Computed values

With DFT-r2SCAN, we obtain for BaCo$_{3}$Pb$_{2}$ (P6/mmm) (remark: doubtful) a spin polarisation near the Fermi level of -41.05 % and a largest spin moment on one atom of 1.405 μB.
Calculations on BaZnSbF (P4/nmm) with PET-MAD-S 1.6 (machine-learned potential) yield a formation energy of -2.04 eV/atom.
With SG4, we obtain for SrCdSb2 (P4/nmm) a formation energy of -0.57 eV/atom.
With OFR2, we obtain for Cr3Si-type trimolybdenum silicide (remark: doubtful: it includes the strain energy of another functional's geometry) a formation energy of -0.31 eV/atom. Experimentally, Mo3Si (Pm-3n) has a formation enthalpy of -116.4 kJ/mol (298 K, Knudsen effusion).
With PET-OMat-S (machine-learned potential), we obtain for HfMn$_{2}$P$_{2}$ (I4/mmm) a volume of 13.1 Å³/atom.
With vdW-DF-cx, we obtain for Zr$_{3}$Ta$_{3}$Al$_{2}$ (R32) a density of states within about 0.4 eV of the Fermi level of 1.204 states/eV per atom.
Calculations on ZrCr$_{2}$Se (Cmcm) with PBEsol+DMFT (remark: not the ground state) yield a largest lasting moment of a d shell in the paramagnet of 0.347 μB, a largest instantaneous moment of a d shell of 2.044 μB and a mass enhancement of the quasiparticles of 1.364.
With MACE-MPA-0 (machine-learned potential), we obtain for GdLuTi$_{4}$Ir$_{4}$ (P4/mmm) (1 + 1 superlattice) a bulk modulus of 134 GPa.
Calculations on antiperovskite Sr$_{3}$SnO (Pm-3m) with DFT-HSE06 yield a calculated band gap of 0.19 eV.
With DFT-HSE06, we obtain for WCo$_{4}$Pt (F-43m) a net magnetic moment of 0.97 μB/atom.
With DFT-r2SCAN, we obtain for NiPdB (P4/mbm) (1 + 1 superlattice) a density of states within about 0.4 eV of the Fermi level of 0.527 states/eV per atom.
With DFT-r2SCAN, we obtain for AuAlSn (Pmmn) (2 + 2 superlattice) a volume of 21.8 Å³/atom.
Calculations on Ca$_{2}$Sn$_{4}$Se$_{3}$S$_{3}$ (P2/m) (1 + 1 superlattice) with DFT-PBEsol yield a formation energy of -0.96 eV/atom.
Calculations on SrCaNb$_{2}$O$_{6}$ (P4/mmm) (2 + 2 superlattice) with DFT-PBEsol yield a calculated band gap of 0.00 eV.
With DFT-HSE06, we obtain for HgCdSe$_{2}$ (I-42d) a formation energy of -0.53 eV/atom.
With MACE-MPA-0 (machine-learned potential), we obtain for MoCr$_{5}$Al$_{2}$ (P-4m2) a shear modulus (Hill average) of 103.2 GPa, a Young's modulus (Hill average) of 260.4 GPa, an elastic constant C11 of 347.8 GPa, an elastic constant C12 of 88.05 GPa, an elastic constant C13 of 94.81 GPa and an elastic constant C33 of 384.9 GPa.
With HISS, we obtain for cubic calcium metagermanate perovskite (Pm-3m) a volume of 10.2 Å³/atom. As measured, CaGeO3 (Pnma) has a volume of 10.32 Å³/atom (diffraction).
Calculations on Cr3Si-type Nb$_{3}$Sb with DFT-HSE06 yield a density of states within about 0.4 eV of the Fermi level of 0.445 states/eV per atom.
With DFT-HSE06, we obtain for Ti$_{6}$HfAl (P-3m1) (2 + 2 superlattice) a density of states within about 0.4 eV of the Fermi level of 0.604 states/eV per atom.
Calculations on AuCuCoSn (Pmmm) with DFT-PBEsol yield a bulk modulus of 163 GPa.
Calculations on Hf4Co2NiPt (P-1) (2 + 2 superlattice) with DFT-PBEsol yield a formation energy of -0.62 eV/atom.
Calculations on MgCdC$_{3}$ (P2/m) (1 + 1 superlattice) with DFT (LDA) yield a density of states within about 0.4 eV of the Fermi level of 0.052 states/eV per atom.
Calculations on Ba$_{2}$H$_{2}$O$_{2}$BrCl (P3m1) (1 + 1 superlattice) with DFT-r2SCAN yield a formation energy of -2.30 eV/atom.
Calculations on In4AlBP2Bi4 (C222) (1 + 1 superlattice) with DFT-r2SCAN yield a mean distance from B to its 4 nearest neighbours of 2.428 Å.